DFT results

AM05 gives ordered Cd0.75Zn0.25Te (R3m, #160) a volume of 33.4 Å³ per atom.
PET-OMat-S (machine-learned potential) predicts that MnFe3PtNi (Pmm2) (at 2.5 GPa) has a volume of 11.5 Å³ per atom.
OFR2 predicts that Hg2LiMg3 (P4/mmm, #123) has a volume of 19.6 Å³ per atom.
OFR2 gives Al3PdSr (I4mm, #107) a volume of 20.6 Å³ per atom.
GFN1-xTB (tight binding) gives ordered In0.6Al0.4P0.6As0.4 (R3m, #160) a volume of 24.5 Å³ per atom.
HISS gives wurtzite ZnSe (P63mc, #186) (uniaxial strain ε = -2.25% along [1-100]) a volume of 22.5 Å³ per atom. When unstrained ZnSe (P63mc) is measured, the volume is 22.39 Å³/atom (diffraction).
r²SCAN gives Hf4C2AsSe (P-6m2, #187) (-2.25% (0001) biaxial strain) a volume of 15.3 Å³ per atom.
r²SCAN predicts that BiAs3Se6 (P21/m, #11) (-1.5% (001) biaxial strain) has a volume of 26.8 Å³ per atom.
r²SCAN gives Bi2SnBa2 (Cmc21, #36) a volume of 40.6 Å³ per atom.
PBEsol predicts that ordered Mg0.2Cd0.8O (I4/m, #87) has a volume of 12.4 Å³ per atom.
SevenNet-0+D3(BJ) (machine-learned potential) predicts that Bi2Ba2O5 (P21/c, #14) has a volume of 18.8 Å³ per atom.
r²SCAN predicts that RhCo4Ir3 (P4mm, #99) (remark: doubtful) has a volume of 12.6 Å³ per atom.
rev-vdW-DF2 gives ordered SnS1.2Te0.8 (P3m1, #156) (-0.8% (0001) biaxial strain) a volume of 26.0 Å³ per atom.
PBEsol gives HfAg2SeO6 (R3, #146) a volume of 12.8 Å³ per atom.
r²SCAN predicts that UBa2P2O10 (C2/m, #12) (+1.5% (100) biaxial strain) has a volume of 16.0 Å³ per atom. Measurements on unstrained UBa2P2O10 (C2/m) find a volume of 15.35 Å³/atom (293 K, diffraction).
PBEsol gives B3P2As (Pmm2, #25) (at a pressure of 4 GPa) a volume of 11.9 Å³ per atom.